DFT results

* As2 Fe1 Ni1 Zr4 in #6: r²SCAN+rVV10 volume 17.5 Å³/atom
* Ag1 Cu5 Sr6 Zn6 in #174: PET-OMat-S (machine-learned potential) volume 23.2 Å³/atom
* Cd2 Cu3 Si1 in #194: MACE-MPA-0 (machine-learned potential) volume 15.0 Å³/atom
* Cd1 Hg1 Se4 Zn2 in #6: Stillinger-Weber (force field) volume 25.2 Å³/atom
* Pd1 Pt1 Si2 in #11: DFT (r2SCAN) volume 15.0 Å³/atom
* Br4 Cl2 Cs1 Li1 Te1 in #5: DFT (r2SCAN) volume 36.9 Å³/atom
* Al2 As3 Ga1 in #8: GFN1-xTB (tight binding) volume 22.4 Å³/atom
* Mo2 Nb1 Ta1 in #123: DFT (PBEsol) volume 16.3 Å³/atom
* LaZr8 in I4/mmm: PET-OMAD-S (machine-learned potential) volume 23.3 Å³/atom
* Ac1 C1 F1 N2 in #11: SevenNet-0 (machine-learned potential) volume 15.2 Å³/atom
* Ba4 Ge3 Si5 in #146: hybrid DFT (HSE06) volume 26.1 Å³/atom
* Ge2 Hf2 Ti1 in #127: hybrid DFT (HSE06) volume 17.9 Å³/atom
* Cd2SeTe in I-42d: DFT (PBEsol) volume 31.1 Å³/atom
* CdHg3SeS3 in R3m: DFT (PBEsol) volume 26.2 Å³/atom
* InGaF6 in R-3: DFT (PBEsol) volume 13.3 Å³/atom
* Al1 As3 In4 Sb2 in #8: DFT (PBEsol) volume 29.4 Å³/atom
* Cd2 S4 Se1 Zn3 in #1: SevenNet-0+D3(BJ) (machine-learned potential) volume 22.2 Å³/atom
* Sc6Al2O in Fm-3m: DFT (r2SCAN) volume 19.1 Å³/atom
* F6 Fr1 Nb1 in #148: PET-MAD-S 1.6 (machine-learned potential) volume 19.1 Å³/atom
* N5 Ti1 Zr4 in #87: MACE-MPA-0 (machine-learned potential) volume 11.8 Å³/atom
* Pb5 Ru1 Sn3 in #38: vdW-DF2 volume 32.1 Å³/atom
* Ho1 In3 in #221: BEEF-vdW volume 26.2 Å³/atom; vs experiment: volume 23.91 Å³/atom (diffraction)
* Co1 Fe2 Ni1 Pt2 in #38: EAM (force field) volume 11.8 Å³/atom
* Cd1 O2 Zn1 in #8: CHGNet 0.3.0 (machine-learned potential) volume 14.5 Å³/atom